First-principles data

Calculations on AgC2N3 (Pnma) with rMGGAC yield a calculated min. direct gap of 4.101 eV.
With r²SCAN+D3(BJ), we obtain for C4H5I3O3 (P-1) (at 6 GPa) (remark: doubtful) a hole effective mass (harmonic mean over directions) of 1.722 m0.
With LDA, we obtain for MgCdS2 (P3m1) (+2% biaxial strain in the (10-10) plane, other dimensions held) an electron effective mass of 0.18 m0.
With MVS, we obtain for YWAs3 (P2_1/m) (ε_biax = -1.5% in the (001) plane, all other strains zero) a calculated energy band gap of 0.2 eV.
Calculations on BaVS3 (Pm-3m) (P = 4 GPa) with LDA yield a DOS within ~0.2 eV of E_F of 0.532 states/eV per atom and a degree of spin polarisation around E_F of 13.38 %.
With PET-OMat-S (machine-learned potential), we obtain for Rh2Ni3 (I4/mmm) (remark: without LO-TO splitting) a highest optical phonon frequency at Γ of 254 cm⁻¹.
With rev-vdW-DF2, we obtain for SnTe (Pnma) (uniaxial strain ∥ [010]: +0.5%) a volume per atom of 32 Å^3/atom. Measurements on unstrained SnTe (Fm-3m) find a volume of 31.45 Å³/atom (diffraction).
With HSE06, we obtain for V2NbCu3 (P4/mmm) a lowest zone-center optical phonon frequency (negative if imaginary) of 97.51 cm⁻¹.
With vdW-DF2, we obtain for MnPt15 (Pm-3m) a DOS within ~0.4 eV of E_F of 1.223 states/eV per atom, a degree of spin polarisation around E_F of 4.67 % and a maximum spin magnetic moment on a single atom of 3.774 μ_B.
Calculations on GeF4 (C2/c) (+3% biaxial strain in the (010) plane, other dimensions held) with rVV10 yield an energy difference ΔE with respect to the unstrained lattice of 2.172 meV/atom and an average in-plane stress (σ_xx + σ_yy)/2 (tensile > 0) of 0.720 GPa.
With EAM (force field), we obtain for Ti3Mg (Pm-3m) a volume per atom of 19 Å^3/atom.
With r2SCAN, we obtain for Ba2WO5 (Pnma) (+1.5% biaxial strain in the (001) plane) an energy difference ΔE with respect to the unstrained lattice of 2.765 meV/atom and an average in-plane stress (σ_xx + σ_yy)/2 (tensile > 0) of 2.103 GPa.